At the vdW-DF level, thortveitite-type Mn2V2O7 (uniaxial strain ε = -2.4% along [010]) shows a total magnetic moment per atom of 0.91 μB/atom.
According to rev-vdW-DF2, BiMnTe3 [C2/m] has a total magnetic moment per atom of 0.00 μB/atom.
At the PBE level, NbCoPtSi3 [Pmc2_1] shows a total magnetic moment per atom of 0.00 μB/atom.
According to LDA, MnFe2 [C2/m] (ε_biax = +1.5% in the (001) plane) has a total magnetic moment per atom of 0.00 μB/atom.
At the PBE level, fct CoPt shows a total magnetic moment per atom of 1.14 μB/atom. Experiment gives it a net moment of 1.2 μB/atom.
According to HSE06, an atomically thin sheet of Mn2VSbS5 has a total magnetic moment per atom of 1.33 μB/atom.
At the r2SCAN level, Sr2FeO3Cl [P4/nmm] (alternating spin-up and spin-down (100) planes) shows a total magnetic moment per atom of 0.00 μB/atom.
At the LDA level, PdNi9Al2 [P4/mmm] (-1% biaxial strain in the (001) plane) (remark: doubtful) shows a total magnetic moment per atom of 0.20 μB/atom.
At the PBE level, CrTaN2 [P4/mmm] shows a total magnetic moment per atom of 0.61 μB/atom.
At the PBE level, antiperovskite Mn3ZnC (FM state) shows a total magnetic moment per atom of 1.40 μB/atom. Experimentally, Mn3ZnC (cubic perovskite, Pm-3m) has a saturation moment per atom of 0.942 μB (ferromagnetic cubic phase, extrapolated from 231 K).
According to PBE+U, GdRuAl3 [Pm-3m] has a total magnetic moment per atom of 0.47 μB/atom.
At the PBEsol level, RhNi [R-3m] (remark: doubtful) shows a total magnetic moment per atom of 0.55 μB/atom.